| Crystal | Symmetry | Case | observed | Method | Average volume per atom [Å³/atom] |
|---|---|---|---|---|---|
| Mn2Ag15O3 | C2/m | - | - | r²SCAN | 15.7 |
| Mn2IrPt2Cu3 | P4/mmm | - | - | r²SCAN | 13.3 |
| Y3IrAl5 | P-62m | - | - | r²SCAN | 20.5 |
| Ba2InBSe5 | Pmc21 | - | - | GGA-PBE | 30.6 |
| caesium chromate (Cs2CrO4) | Cmc21 | - | Cs2CrO4 (Pnma): volume = 20.71 Å³/atom (diffraction) | r²SCAN | 21.6 |
| Au3TeI | R3m | - | - | r²SCAN+D4 | 31.9 |
| RbCr(SO4)2 | C2/m | - | - | r²SCAN | 15.2 |
| iseite (Mn2Mo3O8) | - | - | volume = 11.50 Å³/atom (diffraction) | r²SCAN+U | 11.5 |
| TaIrBe | Pnma | - | - | GGA-PBE | 14.1 |
| Ba2SrV2O8 | R3m | - | - | r²SCAN | 15.2 |
| NaRhO2 | Fd-3m | - | NaRhO2 (R-3m): volume = 10.75 Å³/atom (diffraction) | r²SCAN | 10.7 |
| ScRh2Zn5 | R-3m | - | - | r²SCAN | 14.6 |
| Cs2KFe3F12 | C2/m | - | - | r²SCAN | 16.7 |
| NiV2S4 | Fd-3m | - | - | r²SCAN | 16.7 |
| Pt2HfO6 | P-31m | - | - | r²SCAN+rVV10 | 11.3 |
| Mn6IrGa | P-6m2 | - | - | r²SCAN | 14.3 |
| GaSe3S3Cl3 | P-1 | - | - | r²SCAN+D4 | 29.4 |
| Ir3Se5I | Cm | - | - | r²SCAN+D4 | 20.6 |
| lutetium chromite (LuCrO3) | R3c | - | - | r²SCAN+U | 11.1 |
| KFe(CN)2 | Cm | - | - | r²SCAN | 16.9 |
| TlAuS | Pnma | - | - | r²SCAN+rVV10 | 25.2 |
| Fe3Rh4Sb | P4/mmm | - | - | r²SCAN | 14.5 |
| TaRhSn | P63mc | - | - | r²SCAN | 18.4 |
| Sr3BN3 | P4/mmm | - | - | r²SCAN+rVV10 | 17.3 |
| U2Hf | P6/mmm | spin polarisation off | - | r²SCAN | 20.3 |
| Nb2FeB2 | P4/mbm | no spin | - | r²SCAN | 11.1 |
| MnGeTeO6 | P42nm | - | - | r²SCAN | 10.8 |
| CaTcO3 | R-3c | - | CaTcO3 (Pnma): volume = 11.53 Å³/atom (4 K, diffraction) | r²SCAN | 11.7 |
| CN2S2Cl2 | Fmm2 | - | - | r²SCAN+D4 | 21.6 |
| NaMnF5 | C2/c | - | - | r²SCAN | 13.3 |
| Fe2InCrS6 | P-1 | - | - | r²SCAN | 20.0 |
| BaZr2O5 | Cmmm | - | - | HSE | 14.3 |